Simulation summary

Compound & Space group & System & experiment & Functional & Remark & Result \\
\hline
fcc Co & - & - & Co (cubic close-packed (fcc), nanocrystalline, Fm-3m): ordered moment = 1.8 μB (film, 21.6 nm, for Co, 300 K, SQUID magnetometry) & SCAN & - & average DOS within approximately ±0.2 eV of the Fermi level 0.592 states/eV per atom; average electron speed at the Fermi level 5.469 10⁵ m/s; spin polarization P close to the Fermi level -56.69 %; maximum atom-resolved spin moment 1.847 Bohr magnetons \\
MnRhNiSn & F-43m & under an applied pressure of 5 GPa & - & DFT-PBEsol & - & average DOS within approximately ±0.2 eV of the Fermi level 0.723 states/eV per atom; average electron speed at the Fermi level 4.081 10⁵ m/s; spin polarization P close to the Fermi level -31.50 %; maximum atom-resolved spin moment 3.540 Bohr magnetons \\
Sc3CoC4 & Immm & +2% biaxial strain parallel to (001), zero out-of-plane strain & - & DFT-PBE & doubtful: the k-mesh, or the interpolation on it, may be too coarse & average DOS within approximately ±0.2 eV of the Fermi level 0.405 states/eV per atom \\
CrMoN2 & P-3m1 & +1% biaxial strain parallel to (10-10), zero out-of-plane strain & - & DFT-PBE & doubtful & average DOS within approximately ±0.2 eV of the Fermi level 0.706 states/eV per atom; average electron speed at the Fermi level 4.236 10⁵ m/s; E_strained − E_unstrained 4.766 meV atom⁻¹; mean in-plane stress (negative in compression) 8.478 GPa \\
TiCoSi & P-62m & - & - & DFT-PBEsol & - & average DOS within approximately ±0.2 eV of the Fermi level 0.754 states/eV per atom \\
W2N & I41/amd & - & - & SCAN & - & average DOS within approximately ±0.2 eV of the Fermi level 0.542 states/eV per atom \\
TaNbTi2Si4 & Pmmm & at 2.5 GPa & - & DFT-PBE & - & average DOS within approximately ±0.2 eV of the Fermi level 0.540 states/eV per atom \\
In2Ga2SbBi3 & Pm & - & - & revTPSS & doubtful: the k-mesh, or the interpolation on it, may be too coarse & average DOS within approximately ±0.2 eV of the Fermi level 0.248 states/eV per atom \\
Hf2RuNi & P4/mmm & - & - & DFT-PBEsol & - & average DOS within approximately ±0.2 eV of the Fermi level 0.694 states/eV per atom; average electron speed at the Fermi level 4.103 10⁵ m/s \\
ordered ZrS1.5Se0.5 & P3m1 & - & - & LDA+SOC & doubtful & average DOS within approximately ±0.2 eV of the Fermi level 0.237 states/eV per atom \\
LaY & R-3m & - & - & DFT-PBEsol & - & average DOS within approximately ±0.2 eV of the Fermi level 1.195 states/eV per atom; average electron speed at the Fermi level 3.508 10⁵ m/s \\
Ba2FeTaO6 & P4/mmm & - & - & rSCAN & not the ground state & average DOS within approximately ±0.2 eV of the Fermi level 0.140 states/eV per atom; spin polarization P close to the Fermi level -67.36 %; maximum atom-resolved spin moment 4.008 Bohr magnetons \\
MnIr2Au & Pmm2 & - & - & DFT-PBE & not the ground state & average DOS within approximately ±0.2 eV of the Fermi level 0.951 states/eV per atom; average electron speed at the Fermi level 2.745 10⁵ m/s; spin polarization P close to the Fermi level 1.98 %; maximum atom-resolved spin moment 3.478 Bohr magnetons \\
WReSe4 & P-6m2 & under an applied pressure of 2 GPa & - & r²SCAN+rVV10 & - & average DOS within approximately ±0.2 eV of the Fermi level 0.505 states/eV per atom \\
Pt2Si3 & P63/mmc & uniaxially strained by -1% along [1-100] & - & DFT-PBE & - & average DOS within approximately ±0.2 eV of the Fermi level 0.307 states/eV per atom; E_strained − E_unstrained 0.454 meV atom⁻¹; uniaxial stress (+ tensile, − compressive) -0.922 GPa \\
CuNiF4 & Cmmm & uniaxially strained by -1.5% along [100] & - & WC & - & average DOS within approximately ±0.2 eV of the Fermi level 0.828 states/eV per atom; spin polarization P close to the Fermi level 10.11 %; maximum atom-resolved spin moment 1.593 Bohr magnetons \\
ZrSnTe4 & - & two-dimensional crystal, strained -0.8% along both in-plane axes & - & DFT-PBEsol & - & average DOS within approximately ±0.2 eV of the Fermi level 0.328 states/eV per atom; E_strained − E_unstrained 1.201 meV atom⁻¹; mean in-plane 2D stress (positive = tensile) -0.486 N/m \\
FePtPdNi & Pmmm & - & - & LDA (VWN) & - & average DOS within approximately ±0.2 eV of the Fermi level 0.937 states/eV per atom; average electron speed at the Fermi level 2.824 10⁵ m/s; spin polarization P close to the Fermi level -58.03 %; maximum atom-resolved spin moment 3.137 Bohr magnetons \\
TiPdSi2 & P21/m & under an applied pressure of 6 GPa & - & DFT-PBE & - & average DOS within approximately ±0.2 eV of the Fermi level 0.322 states/eV per atom \\
PtPd3SiGe3 & Pm & biaxially strained by -2% in the (001) plane & - & DFT-PBE & - & average DOS within approximately ±0.2 eV of the Fermi level 0.280 states/eV per atom; E_strained − E_unstrained 7.871 meV atom⁻¹; mean in-plane stress (negative in compression) -3.932 GPa \\
PbSnCdSe3 & I4mm & under an applied pressure of 8 GPa & - & DFT-PBEsol & - & average DOS within approximately ±0.2 eV of the Fermi level 0.115 states/eV per atom \\
rutile NbO2 & P42/mnm & - & - & WC & - & average DOS within approximately ±0.2 eV of the Fermi level 0.495 states/eV per atom \\
ordered Ag2Sb0.5As0.5 & P4mm & uniaxially strained by -1.5% along [100] & - & DFT-r2SCAN & - & average DOS within approximately ±0.2 eV of the Fermi level 0.409 states/eV per atom \\
Si5C3Ge2 & R3m & under an applied pressure of 5 GPa & - & GFN1-xTB (tight binding) & doubtful: the k-mesh, or the interpolation on it, may be too coarse & average DOS within approximately ±0.2 eV of the Fermi level 0.181 states/eV per atom \\
Pd3TeO6 & R3 & - & - & DFT-PBE & - & average DOS within approximately ±0.2 eV of the Fermi level 0.389 states/eV per atom \\
SiTiN2 & R-3m & under an applied pressure of 15 GPa & - & DFT-PBE & - & average DOS within approximately ±0.2 eV of the Fermi level 0.144 states/eV per atom \\
Th2Tl & I4/mcm & - & - & DFT-PBEsol & - & average DOS within approximately ±0.2 eV of the Fermi level 1.033 states/eV per atom \\
phi-AgIn2 & I4/mcm & biaxially strained by +0.8% in the (001) plane & - & LAK & doubtful: the k-mesh, or the interpolation on it, may be too coarse & average DOS within approximately ±0.2 eV of the Fermi level 0.383 states/eV per atom \\
Fe3PdN & Pm-3m & - & - & RPBE & - & average DOS within approximately ±0.2 eV of the Fermi level 0.807 states/eV per atom; spin polarization P close to the Fermi level -77.13 %; G_VRH 90.69 GPa; VRH Young's modulus 234.9 GPa; second-order elastic constant C11 308.2 GPa; second-order elastic constant C12 132.4 GPa \\
GePbCSn & Pmm2 & - & - & optB86b-vdW & - & average DOS within approximately ±0.2 eV of the Fermi level 0.373 states/eV per atom; average electron speed at the Fermi level 6.102 10⁵ m/s \\
Ti2HfMoSi4 & Pmm2 & at 6 GPa & - & DFT-PBE & doubtful & average DOS within approximately ±0.2 eV of the Fermi level 0.594 states/eV per atom \\
LiAuCu & Imma & - & - & LAK & - & average DOS within approximately ±0.2 eV of the Fermi level 0.275 states/eV per atom \\